Calculated properties

SnPdAg2 (Pm) by MACE-MPA-0 (machine-learned potential) => shear modulus (Hill average) 20.53 GPa, Young's modulus (Hill average) 56.64 GPa, Poisson's ratio (Hill average) 0.380, longitudinal speed of sound in a polycrystal 3.256 km/s, transverse speed of sound in a polycrystal 1.435 km/s, elastic Debye temperature 182.8 K
B4AlNSb4 (R3m) by SevenNet-0 (machine-learned potential) => shear modulus (Hill average) 32.11 GPa, Young's modulus (Hill average) 85.66 GPa, elastic constant C11 142.9 GPa, elastic constant C12 76.47 GPa, elastic constant C13 49.91 GPa, elastic constant C33 137.7 GPa
In2CuAgNi4 (Pm) by PET-OMat-S (machine-learned potential) => shear modulus (Hill average) 41.82 GPa, Young's modulus (Hill average) 113.4 GPa
Ga13Ge2 (R-3m) by PET-OMAD-S (machine-learned potential) => shear modulus (Hill average) 18.29 GPa, Young's modulus (Hill average) 48.02 GPa, elastic constant C11 87.97 GPa, elastic constant C12 44.85 GPa, elastic constant C13 21.78 GPa, elastic constant C33 53.47 GPa
SnZnAg6 (Pmm2) by PET-OMAD-S (machine-learned potential) => shear modulus (Hill average) 26.83 GPa, Young's modulus (Hill average) 73.76 GPa
B20 CoSi (P213) by r²SCAN => shear modulus (Hill average) 133.2 GPa, Young's modulus (Hill average) 338.7 GPa, elastic constant C11 420.1 GPa, elastic constant C12 161.0 GPa, elastic constant C44 135.6 GPa, Poisson's ratio (Hill average) 0.272 [experiment: C11 354.3 GPa (single crystal, 6.5 K, sound velocities), C12 131.3 GPa (single crystal, 300 K), C44 118.5 GPa (single crystal, 6.5 K, sound velocities)]
Mg4GeSnO8 (P3m1) by MACE-MPA-0 (machine-learned potential) => shear modulus (Hill average) 38.26 GPa, Young's modulus (Hill average) 102.1 GPa, elastic constant C11 140.9 GPa, elastic constant C12 79.47 GPa, elastic constant C13 56.32 GPa, elastic constant C33 285.8 GPa
rocksalt PbSe (Fm-3m) by GGA-PBEsol => shear modulus (Hill average) 30.53 GPa, Young's modulus (Hill average) 77.12 GPa, elastic constant C11 139.7 GPa, elastic constant C12 11.45 GPa, elastic constant C44 17.63 GPa, Poisson's ratio (Hill average) 0.263 [experiment: shear modulus 26.2 GPa (isotropic average of measured elastic constants), Young's modulus 65.2 GPa (300 K, ultrasonic pulse-echo), C11 117.8 GPa (cubic, single crystal, 298 K), C12 19 GPa (cubic), C44 15.91 GPa (298 K), Poisson's ratio 0.29 (rock salt, ultrasonic sound velocity)]
NbTaCN (P3m1) by PET-MAD-S 1.6 (machine-learned potential) => shear modulus (Hill average) 64.89 GPa, Young's modulus (Hill average) 177.4 GPa, elastic constant C11 292.1 GPa, elastic constant C12 178.4 GPa, elastic constant C13 176.4 GPa, elastic constant C33 362.5 GPa
CuMo3WTa (R3m) by MACE-MPA-0 (machine-learned potential) => shear modulus (Hill average) 78.89 GPa, Young's modulus (Hill average) 213.5 GPa, elastic constant C11 362.2 GPa, elastic constant C12 214.6 GPa, elastic constant C13 160.7 GPa, elastic constant C33 388.9 GPa
CdAl2O4 (Fd-3m), on the lattice of ZnAl2O4 by CHGNet 0.3.0 (machine-learned potential) => shear modulus (Hill average) 36.81 GPa, Young's modulus (Hill average) 105.6 GPa, elastic constant C11 286.7 GPa, elastic constant C12 258.5 GPa, elastic constant C44 68.44 GPa, Poisson's ratio (Hill average) 0.434
TiSiO4 (Cmmm), on the lattice of GeSiO4 by SevenNet-l3i5 (machine-learned potential) => shear modulus (Hill average) 125.7 GPa, Young's modulus (Hill average) 331.8 GPa, Poisson's ratio (Hill average) 0.320, longitudinal speed of sound in a polycrystal 10.38 km/s, transverse speed of sound in a polycrystal 5.339 km/s, elastic Debye temperature 862.7 K
Al4IrPt3 (R3) by PET-OMat-S (machine-learned potential) => shear modulus (Hill average) 74.90 GPa, Young's modulus (Hill average) 198.6 GPa, elastic constant C11 289.2 GPa, elastic constant C12 140.5 GPa, elastic constant C13 140.7 GPa, elastic constant C33 287.8 GPa
Ga2PbH2 (P-3m1) by PET-OMat-S (machine-learned potential) => shear modulus (Hill average) 10.17 GPa, Young's modulus (Hill average) 28.12 GPa, elastic constant C11 78.36 GPa, elastic constant C12 50.17 GPa, elastic constant C13 27.48 GPa, elastic constant C33 37.16 GPa
wurtzite SiGe (P63mc) by PET-OMAD-S (machine-learned potential) => shear modulus (Hill average) 47.14 GPa, Young's modulus (Hill average) 117.5 GPa, energy relative to the Cm structure 0.35 meV/atom
fcc Ir by PET-OMat-S (machine-learned potential) => shear modulus (Hill average) 214.3 GPa, Young's modulus (Hill average) 529.8 GPa, elastic constant C11 558.2 GPa, elastic constant C12 222.5 GPa, elastic constant C44 252.3 GPa, Poisson's ratio (Hill average) 0.236 [experiment: shear modulus 200 GPa, Young's modulus 517 GPa (fcc, 293 K, static), C11 599.47 GPa (single crystal, 298 K), C12 242 GPa (single crystal, 300 K), C44 270 GPa (0 K), Poisson's ratio 0.26]
CdPbS2 (R-3m), cell parameters taken from PbZnS2 by PET-MAD-S 1.6 (machine-learned potential) => shear modulus (Hill average) 34.87 GPa, Young's modulus (Hill average) 93.72 GPa, elastic constant C11 142.9 GPa, elastic constant C12 73.00 GPa, elastic constant C13 83.03 GPa, elastic constant C33 137.1 GPa
Zn2CuMgO4 (P-42m) by SevenNet-0 (machine-learned potential) => shear modulus (Hill average) 27.47 GPa, Young's modulus (Hill average) 76.89 GPa, elastic constant C11 138.6 GPa, elastic constant C12 118.9 GPa, elastic constant C13 120.7 GPa, elastic constant C33 150.9 GPa
Zn2SSe (P-4m2) by MACE-MPA-0 (machine-learned potential) => shear modulus (Hill average) 28.44 GPa, Young's modulus (Hill average) 74.06 GPa, elastic constant C11 109.6 GPa, elastic constant C12 27.64 GPa, elastic constant C13 51.20 GPa, elastic constant C33 82.41 GPa
AgMo2Te4 (Fd-3m) by PET-OMat-S (machine-learned potential) => shear modulus (Hill average) 17.69 GPa, Young's modulus (Hill average) 46.64 GPa, elastic constant C11 66.81 GPa, elastic constant C12 30.70 GPa, elastic constant C44 17.46 GPa, Poisson's ratio (Hill average) 0.318
Co2Ir (Immm) by PET-OMat-S (machine-learned potential) => shear modulus (Hill average) 130.8 GPa, Young's modulus (Hill average) 273.5 GPa, Poisson's ratio (Hill average) 0.046, longitudinal speed of sound in a polycrystal 4.370 km/s, transverse speed of sound in a polycrystal 3.015 km/s, elastic Debye temperature 427.5 K
AlPtTa6 (Pm-3) by PET-OMAD-S (machine-learned potential) => shear modulus (Hill average) 86.80 GPa, Young's modulus (Hill average) 226.7 GPa, elastic constant C11 369.3 GPa, elastic constant C12 107.4 GPa, elastic constant C44 65.54 GPa, Poisson's ratio (Hill average) 0.306
Sn2CuNi (Pnnm) by SevenNet-0 (machine-learned potential) => shear modulus (Hill average) 18.22 GPa, Young's modulus (Hill average) 51.17 GPa
HfGeN2 (C2/m) by PET-MAD-S 1.6 (machine-learned potential) => shear modulus (Hill average) 81.00 GPa, Young's modulus (Hill average) 198.1 GPa, Poisson's ratio (Hill average) 0.223, longitudinal speed of sound in a polycrystal 5.115 km/s, transverse speed of sound in a polycrystal 3.054 km/s, elastic Debye temperature 424.3 K
Ga3AlSb3As (Amm2) by MACE-MPA-0 (machine-learned potential) => shear modulus (Hill average) 26.55 GPa, Young's modulus (Hill average) 67.88 GPa
Sr3TeO6 (R-3) by CHGNet 0.3.0 (machine-learned potential) => shear modulus (Hill average) 37.35 GPa, Young's modulus (Hill average) 99.11 GPa, Poisson's ratio (Hill average) 0.327, longitudinal speed of sound in a polycrystal 5.281 km/s, transverse speed of sound in a polycrystal 2.678 km/s, elastic Debye temperature 358.3 K
rhombohedral As by GGA-PBE => shear modulus (Hill average) 27.05 GPa, Young's modulus (Hill average) 65.69 GPa, elastic constant C11 128.4 GPa, elastic constant C12 37.31 GPa, elastic constant C13 25.79 GPa, elastic constant C33 25.57 GPa [experiment: Young's modulus 75.8 GPa, C11 123.6 GPa (295 K, quoted from Pace et al.), C12 19.7 GPa (α-As), C13 64.3 GPa (trigonal, single crystal, 298 K), C33 59.1 GPa (α-As)]
AlGaSb2 (R3m) by GGA-PBE => shear modulus (Hill average) 28.76 GPa, Young's modulus (Hill average) 71.57 GPa, elastic constant C11 89.66 GPa, elastic constant C12 27.71 GPa, elastic constant C13 22.54 GPa
Al2Ga2N3P (Pm) by PET-OMAD-S (machine-learned potential) => shear modulus (Hill average) 63.21 GPa, Young's modulus (Hill average) 165.3 GPa, Poisson's ratio (Hill average) 0.308, Vickers hardness (empirical estimate) 9.545 GPa, longitudinal speed of sound in a polycrystal 7.290 km/s, transverse speed of sound in a polycrystal 3.843 km/s
HgPb3Se4 (R-3m) by GFN1-xTB (tight binding) (remark: doubtful: the cell is unstable against strain in DFT) => shear modulus (Hill average) 40.54 GPa, Young's modulus (Hill average) 105.4 GPa, elastic constant C11 134.6 GPa, elastic constant C12 49.66 GPa, elastic constant C13 74.91 GPa, elastic constant C33 121.8 GPa
W2MoCrN4 (P-3m1) by MACE-MPA-0 (machine-learned potential) => shear modulus (Hill average) 185.9 GPa, Young's modulus (Hill average) 484.3 GPa, elastic constant C11 628.2 GPa, elastic constant C12 304.4 GPa, elastic constant C13 256.0 GPa, elastic constant C33 800.4 GPa
Hg4SSe2Te (P3m1) by PET-MAD-S 1.6 (machine-learned potential) => shear modulus (Hill average) 13.27 GPa, Young's modulus (Hill average) 36.24 GPa, elastic constant C11 62.54 GPa, elastic constant C12 37.83 GPa, elastic constant C13 31.54 GPa, elastic constant C33 76.83 GPa